First-principles data

Formula	Symmetry	Case	Functional	Remark	Result	experiment
Ba2Sr2Bi2S	I4/mmm, No. 139	-	LDA	-	mean electron mass 0.18 electron masses	-
GeSeTe	P21/m, No. 11	-	optPBE-vdW	-	density of states within about 0.2 eV of the Fermi level 0.046 states/eV per atom	-
Ti2NbTa2C5	R-3m, No. 166	-	r2SCAN+SOC	-	density of states within about 0.4 eV of the Fermi level 0.282 states/eV per atom	-
MgAg2SiS4	I-42m	(100) surface, 13.7 Å film	HSEsol	-	electron affinity 4.8 eV	-
Ca2Zn4AlSn3	C222, No. 21	-	SG4	-	energy of formation -0.3 eV per atom	-
ScFe4Al8	I4/mmm, No. 139	v_Al× defect (14-fold site), calculated in a cell of 26 atoms	SCAN+rVV10	-	density of states within about 0.4 eV of the Fermi level 0.506 states/eV per atom; spin polarisation near the Fermi level -37.53 %; net spin moment of the cell 14.02 μB; largest spin moment on one atom 2.083 μB	-
TiCo2NiSi2	Pmn21, No. 31	-	PBEsol	-	bulk modulus 207 GPa	-
Ba2AgCu3As4	P-4m2, No. 115	v_As× defect (site 1 of 3), calculated in a cell of 30 atoms	r²SCAN	-	density of states within about 0.4 eV of the Fermi level 0.357 states/eV per atom	-
Mg2GeSe4	I-42m, No. 121	v_Mg× defect, calculated in a cell of 35 atoms	r²SCAN	-	calculated widest gap near the Fermi level 2.037 eV; calculated gap between filled and empty levels 0.000 eV	undoped Mg2GeSe4 (orthorhombic, Pnma): band gap 2.02 eV (single crystal)
CoAu3Al6	P3m1, No. 156	Cu_Au defect (next to 7 Al), 1 out of 12	optB88-vdW	doubtful: it includes the strain energy of another functional's geometry	substitution energy 0.5 eV	-
Ta2Co	I4/mcm, No. 140	Hf_Ta defect, 1 out of 16	rev-vdW-DF2	-	density of states within about 0.4 eV of the Fermi level 0.932 states/eV per atom	-
Sc5ZrAu4	P4/mmm, No. 123	-	SevenNet-l3i5 (machine-learned potential)	-	bulk modulus 94 GPa	-
Co2Al5	P63/mmc, No. 194	Mn_Al defect (next to 6 Al and 6 Co), 1 out of 20	AM05	-	density of states within about 0.4 eV of the Fermi level 0.357 states/eV per atom; spin polarisation near the Fermi level 3.30 %; net spin moment of the cell 3.232 μB; largest spin moment on one atom 2.523 μB	-
inverse Heusler Fe2CoGe	-	(110) slab, 8.0 Å thin film	HSE06	-	net moment 1.9 μB per atom	-
ZnTa2O6	P42/mnm, No. 136	-	M06	-	calculated widest gap near the Fermi level 5.266 eV; calculated gap between filled and empty levels 5.266 eV	ZnTa2O6 (Pbcn): band gap 4.36 eV
ZrNI	P4/nmm, No. 129	-	SevenNet-l3i5+D3(BJ) (machine-learned potential)	-	volume 22 Å³ per atom	-
Mn6FeCo5	Immm	(001) surface, 11.9 Å film	PBEsol	-	surface energy 2.8 J/m²	-
RbGdO2	R-3m	-	PBEsol	-	lattice constant a 3.518 Å; lattice constant c 19.36 Å; density 6.595 g/cm³; mean distance to the nearest neighbour 2.477 Å; shortest distance between two atoms 2.335 Å	a = 3.548, c = 19.58 Å (diffraction)
Pd5S2	P-1, No. 2	v_Pd× defect (3-fold site), S-rich environment, 28 atoms per supercell	r2SCAN+SOC	doubtful: it includes the strain energy of another functional's geometry	defect formation energy 0.1 eV	-
SbBrCl3	P1, No. 1	I_Br defect (site 1 of 2), 1 out of 6	HSE06+D3(BJ)	doubtful	calculated widest gap near the Fermi level 1.974 eV	-
Hf4RuRh3	I4/mmm, No. 139	-	PBEsol	-	density of states within about 0.4 eV of the Fermi level 0.778 states/eV per atom	-
Ti3NbC2N2	R3m	-	HSE06	-	density of states within about 0.4 eV of the Fermi level 0.284 states/eV per atom	-
CrB-type YGe	-	(100) slab, 8.5 Å thin film	HSE06	-	calculated band gap 0.0 eV	bulk YGe (Cmcm): band gap 0 eV (metallic, no gap)
Zr3NbS8	R-3m	sheet, 2 layers	LDA	-	density of states within about 0.2 eV of the Fermi level 0.400 states/eV per atom	-